Computed values

formula & symmetry & case & method & remark & result & lab value \\
\hline
2H-WSe2 & P63/mmc & -3% biaxial strain in the (0001) plane, other dimensions held & PBE+D3(BJ) & - & energy difference ΔE with respect to the unstrained lattice 28.89 meV atom⁻¹; mean biaxial stress (tension positive) -8.202 GPa & - \\
orthorhombic Pb$_6$S$_5$Se & Amm2 & under an applied pressure of 1 GPa & GGA-PBEsol & doubtful & CBM effective mass 0.14 m_0 & - \\
ScNbPS2 & R3m & -1% biaxial strain in the (0001) plane & r²SCAN & - & DOS within ~0.2 eV of E$_F$ 0.412 states/eV per atom & - \\
cubic BaPtP & P2$_1$3 & - & GGA-PBEsol & - & DOS within ~0.4 eV of E$_F$ 0.404 states/eV per atom & - \\
tetragonal Lu$_2$VCrO$_6$ & P4/mmm & - & GGA-PBE & - & theoretical density 8.311 g/cm^3; mean nearest-neighbor separation 2.043 Å; lattice constant a 3.779 Å; length of lattice vector c 7.679 Å; average nearest-neighbor distance at the 12-coordinate Lu site 2.687 Å & - \\
cubic ordered Sn$_{0.25}$Si$_{0.75}$C & P$\bar{4}$3m & +1.6% uniaxial strain parallel to [111] & LDA & - & hole effective mass m$_h$* harmonically averaged over directions 0.618 m_0; energy difference ΔE with respect to the unstrained lattice 3.962 meV atom⁻¹; uniaxial stress (tension positive) 6.981 GPa & - \\
cubic K$_2$PbClF$_6$ & Fm$\bar{3}$m & under an applied pressure of 1 GPa & r²SCAN & - & lattice constant a 9.349 Å; theoretical density 3.535 g/cm^3; mean nearest-neighbor separation 2.375 Å; shortest K nearest-neighbour distance 3.316 Å; first-shell K bond distance (max.) 3.316 Å; relative volume change -4.196 % & - \\
tetragonal niobium(V) oxide & I4/mmm & - & PBE0@PBE & - & computed E$_g$ 3.57 eV & Nb2O5 (phase not stated): band gap = 3.4 eV (approximate) \\
AuLiGa & F-43m & - & GGA-PBEsol & - & min. optical phonon freq. at Γ (imag. as negative) 144.2 cm-1 & - \\
InGa3TeSe3 & P3m1 & +3.6% shear strain between [1-100] and [11-20] & PBE+D3(BJ) & doubtful: the gap is so narrow that the bands may be inverted & CBM effective mass 0.07 m_0 & - \\
scheelite-type bismuth(III) arsenate & - & - & GGA-PBEsol & - & hole effective mass m$_h$* harmonically averaged over directions 1.021 m_0 & - \\
L10 FePt & P4/mmm & +1% biaxial strain in the (001) plane & LDA (VWN) & - & magnetization M 1.60 Bohr magnetons per atom & unstrained FePt (P4/mmm): net moment = 1.7 μB/atom \\
cubic HfZrPtAl & F$\bar{4}$3m & - & r²SCAN & - & DOS within ~0.2 eV of E$_F$ 1.491 states/eV per atom; Fermi-surface average of v$_F$ 2.472 10⁵ m/s & - \\
rhombohedral Li$_2$CdMn$_3$O$_8$ & R$\bar{3}$m & (11$\bar{2}$0) in-plane biaxial strain of +3% & PBE+U & - & magnetization M 0.64 Bohr magnetons per atom & - \\
tetragonal ThPt$_2$Si$_2$ & I4/mmm & lattice parameters set to ThNi$_2$Si$_2$ values & AM05 & - & computed E$_g$ 0.00 eV & - \\
hexagonal bismuth monotelluride & P6$_3$/mmc & wurtzite starting geometry & PBE+D3(BJ) & - & ΔH$_f$ 0.17 eV atom⁻¹ & BiTe (P-3m1): formation enthalpy = -34 kJ/mol (298 K, EMF of concentration cells) \\
tetragonal PdNi$_9$Al$_2$ & P4/mmm & (001) in-plane biaxial strain of -1% & GGA-PBE & doubtful & magnetization M 0.23 Bohr magnetons per atom & - \\
orthorhombic Na$_2$In$_2$O$_3$Se & Imm2 & lattice parameters set to Na$_2$Bi$_2$O$_3$Se values & GGA-PBE & - & mean nearest-neighbor separation 2.313 Å; mean distance between the In site and its first-shell neighbors 2.326 Å & - \\
tetragonal perovskite BTO & - & (100) in-plane biaxial strain of +1.5% & GGA-PBEsol & without LO-TO splitting & highest Γ-point phonon frequency 532 cm-1 & unstrained BaTiO3 (P4mm): highest zone-centre phonon = 519 cm⁻¹ (polycrystal, Raman) \\
tetragonal PbPt$_2$S$_2$Te & P$\bar{4}$m2 & (100) in-plane biaxial strain of -0.8% & GGA-PBE & doubtful & DOS within ~0.4 eV of E$_F$ 0.262 states/eV per atom & - \\
trigonal palladium ditelluride & P$\bar{3}$m1 & - & GGA-PBE & without LO-TO splitting & highest Γ-point phonon frequency 177 cm-1 & - \\
trigonal ordered Hg$_{0.5}$Mg$_{0.25}$Zn$_{0.25}$S & P3m1 & ordered P3m1 structure with 30% unlike-atom pairs & PET-MAD-S 1.6+D3(BJ) (machine-learned potential) & - & ΔH$_f$ -0.80 eV atom⁻¹ & - \\
Sn2Zr3CGe4 & Imm2 & - & PET-OMAD-S (machine-learned potential) & - & min. optical phonon freq. at Γ (imag. as negative) -64.53 cm-1 & - \\
rock-salt silicon carbide & - & - & non-SCC DFTB (tight binding) & - & mean atomic volume 11.4 Å³ per atom & SiC (R3m): volume = 10.33 Å³/atom (diffraction) \\
monoclinic zinc metastannate & C2/m & - & MACE-MPA-0 (machine-learned potential) & - & mean atomic volume 12.8 Å³ per atom & - \\
PbGeAs2 & - & sheet & GGA-PBEsol & - & mean nearest-neighbor separation 2.514 Å; vertical height h between the lowest and highest atoms 4.940 Å; lattice constant a 3.957 Å; average nearest-neighbor distance at the 4-coordinate Ge site 2.494 Å & - \\
Zr3Ge3N8 & C2 & - & r²SCAN & - & CBM effective mass 0.70 m_0 & - \\
monoclinic PdPtGeSi & Pm & +1.5% biaxial strain in (001), no Poisson relaxation & rVV10 & - & DOS within ~0.2 eV of E$_F$ 0.258 states/eV per atom & - \\
cubic thoria & Fm$\bar{3}$m & (001) in-plane biaxial strain of -2% & PBEsol+D3(BJ)-ATM & - & min. optical phonon freq. at Γ (imag. as negative) 311.4 cm-1; one-third of the trace of the high-frequency dielectric tensor 4.948; static refractive index n(0) averaged over directions 2.224; birefringence (n$_e$ − n$_o$) 0.038 & unstrained ThO2 (Fm-3m): electronic permittivity = 4.3 (square of refractive index above lattice frequencies); unstrained ThO2 (thorianite, fluorite type, Fm-3m): refractive index = 2.2 (at 589 nm, natural mineral, index varies) \\
rhombohedral Cd$_2$TiSnO$_6$ & R3 & (0001) in-plane biaxial strain of -1.6% & PET-MAD-S 1.6 (machine-learned potential) & - & energy difference ΔE with respect to the unstrained lattice 6.770 meV atom⁻¹; mean biaxial stress (tension positive) -5.470 GPa & - \\
trigonal ordered Cd$_{0.5}$Zn$_{0.5}$Se$_{0.5}$Te$_{0.5}$ & P3m1 & +1.6% uniaxial strain parallel to [11$\bar{2}$0] & Stillinger-Weber (force field) & - & min. optical phonon freq. at Γ (imag. as negative) 68.52 cm-1 & - \\
trigonal SnSi$_5$C$_6$ & P3m1 & - & GFN1-xTB (tight binding) & - & min. optical phonon freq. at Γ (imag. as negative) 80.08 cm-1 & - \\